DFT results

| compound | space group | system | theory | remark | result | experimental value |
|---|---|---|---|---|---|---|
| AlBN2 | P-6m2 | - | rev-vdW-DF2 | - | lattice constant a 2.879 Å; lattice constant c 6.236 Å; density 2.441 g/cm³; mean distance to the nearest neighbour 1.662 Å | - |
| PbSi2CGe2 | P3m1 | - | PBE | - | elastic constant C33 162.0 GPa; elastic constant C44 42.82 GPa | - |
| InGaO3 | R3c | ε_biax = -1.5% in the (11-20) plane | PBE | - | calculated band gap 1.5 eV | unstrained InGaO3 (β-Ga2O3 type, C2/m): band gap 3.3 eV (approximate) |
| tetragonal rutile stannic oxide | - | - | r²SCAN | - | elastic constant C33 451.9 GPa; elastic constant C44 101.0 GPa; Poisson's ratio (Hill average) 0.299 | C33 449.6 GPa (cassiterite (rutile structure), 298 K), C44 103.1 GPa (single crystal, 300 K), Poisson's ratio 0.291 (polycrystal, 293 K) |
| Na3OCl | Pm-3m | - | PBE0 | - | calculated band gap 4.4 eV | - |
| ZrSnS2Se2 | P3m1 | -1% uniaxial deformation along [1-100] | LDA | doubtful: the gap is so narrow that the bands may be inverted | electron effective mass 0.37 m_e | - |
| CdZn4S5 | R3m | - | PBE | - | calculated band gap 1.5 eV | CdZn4S5 (alloy, F-43m): band gap 3.25 eV (film, 190 nm, optical absorption) |
| Sn5Si6 | C2/c | - | PBEsol | - | formation energy 0.3 eV/atom | - |
| MgSc6HfO12 | C2 | ε_biax = -1.5% in the (001) plane | PW91 | - | hole mass (harmonic mean over directions) 2.748 m_e | - |
| In2Au3Sn2 | C2/m | with the lattice vectors of In2Cu3Sn2 | AM05 | doubtful | density of states within about 0.2 eV of the Fermi level 0.313 states/eV per atom | - |
| zinc metasilicate (ZnSiO3) | C2/m | - | PET-OMat-S (machine-learned potential) | - | volume 10 Å³/atom | ZnSiO3 (C2/c): volume 11.05 Å³/atom (diffraction) |
| Hf2Al3C4 | P6_3/mmc | - | r²SCAN | - | calculated band gap 0.0 eV | - |
| nickel(II) oxide (NiO) | P4_2/mmc | ε = +2% along [100], all other strain components zero | rigid-ion Morse (force field) | - | energy relative to the unstrained cell 3.877 meV/atom; uniaxial stress, positive in tension 5.154 GPa | - |
| hexagonal-diamond germanium | - | -0.5% uniaxial deformation along [11-20] | PBEsol | - | volume 23 Å³/atom | unstrained Ge (Fd-3m): volume 22.64 Å³/atom (298 K, diffraction) |
| ZrPt3Si2Ge2 | Pm | - | TPSS | - | calculated band gap 0.0 eV | - |
| TaNb2C3 | P-6m2 | +2.4% biaxial strain in the (0001) plane | PBEsol | - | volume 13 Å³/atom | - |
| CdMnTe2 | R3m | - | PBE | not the ground state | formation energy -0.3 eV/atom | - |
| Hf2TiS6 | C2/m | ε_biax = -1% in the (001) plane | PBE+D3(BJ) | - | energy relative to the unstrained cell 2.451 meV/atom; mean in-plane stress, positive in tension -1.803 GPa | - |
| RuCoNiSi6 | I4mm | - | PBEsol | - | density of states within about 0.2 eV of the Fermi level 0.372 states/eV per atom | - |
| ZrTaSi2 | Pmmm | - | PBEsol | - | volume 16 Å³/atom | - |
| MgZn3S4 | P3m1 | +1% biaxial strain in the (0001) plane | MS2 | - | calculated smallest direct gap 2.770 eV | Zn0.75Mg0.25S (alloy, P63mc): band gap 3.95 eV (film, 300 K, optical transmission) |
| InGa2P3 | I-4m2 | - | SevenNet-0 (machine-learned potential) | - | elastic constant C44 31.42 GPa; Poisson's ratio (Hill average) 0.318; Vickers hardness (empirical estimate) 4.310 GPa; longitudinal speed of sound in a polycrystal 5.006 km/s; transverse speed of sound in a polycrystal 2.586 km/s; elastic Debye temperature 305.3 K | - |
| CsLiPb2Cl6 | P4/mmm | - | HSE06@PBE | - | calculated band gap 2.2 eV | - |
| manganese diboride (MnB2) | P6/mmm | - | PBEsol | - | volume 7 Å³/atom | volume 7.92 Å³/atom (diffraction) |
| RuNi | P4/mmm | +3% uniaxial strain along [100], other dimensions held | PBEsol | - | lowest optical phonon at the zone centre (negative if imaginary) 173.7 cm⁻¹ | - |
| RuIr2TaO8 | Cmm2 | - | PET-OMat-S (machine-learned potential) | - | shear modulus (Hill average) 91.48 GPa; Young's modulus (Hill average) 243.9 GPa; Poisson's ratio (Hill average) 0.333; longitudinal speed of sound in a polycrystal 6.113 km/s; transverse speed of sound in a polycrystal 3.059 km/s; elastic Debye temperature 456.0 K | - |
| monoclinic CoSb2 | P21/c | - | PET-OMat-S (machine-learned potential) | - | formation energy -0.2 eV/atom | formation enthalpy -54 kJ/mol (298 K) |
| Al5PAsSb3 | R3m | - | r²SCAN | - | electron effective mass 0.17 m_e | - |
| double perovskite cesium sodium yttrium chloride | - | with the lattice vectors of Cs2NaLaCl6 | PBEsol | - | mean distance to the nearest neighbour 2.893 Å; mean distance from the Y site to its 6 nearest neighbours 2.626 Å | - |
| GeSSe | - | freestanding sheet | PBEsol | doubtful | electron affinity 5.9 eV | - |
| InGaAl2O6 | R3 | - | LDA | - | electron effective mass 0.31 m_e | - |
| La2MgIn9 | P-3m1 | +3% biaxial strain in (0001), no Poisson relaxation | PET-OMat-S (machine-learned potential) | - | energy relative to the unstrained cell 14.76 meV/atom; mean in-plane stress, positive in tension 2.687 GPa | - |